Calculated properties

[HSE06+D3(BJ)] InTe (R-3m), -0.8% biaxial strain in the (0001) plane: calculated minimum direct energy gap = 1.089 eV; vs expt.: unstrained InTe (tetragonal TlSe-type, I4/mcm): band gap 0.4 eV (77 K, scanning tunnelling spectroscopy)
[LDA+SOC] ZrIr2Co (C2/m): density of states N(E) averaged over approximately E_F ± 0.4 eV = 0.987 states/eV per atom
[DFT (PBEsol)] Sn4S5 (I4/m): E_f = -0.43 eV per atom
[r2SCAN meta-GGA] ordered Rb0.8K0.2H (R-3m), -3% isotropic strain within the (0001) plane: cell volume per atom = 25.1 A^3/atom
[WC] K2SrSnS4 (I-42m), -3% isotropic strain within the (001) plane: cell volume per atom = 24.7 A^3/atom
[DFT (PBEsol)] FeRu3Ga12 (Amm2) (remark: doubtful: the gap is so narrow that the bands may be inverted): reciprocal of the direction-averaged inverse hole effective mass = 0.375 m_e
[DFT-LDA] ordered In0.25Ga0.75As (Pmm2): cell volume per atom = 23.5 A^3/atom
[r2SCAN meta-GGA] BeZn2CdTe4 (P-42m) (remark: without LO-TO splitting): highest optical phonon frequency at Γ = 398 cm^-1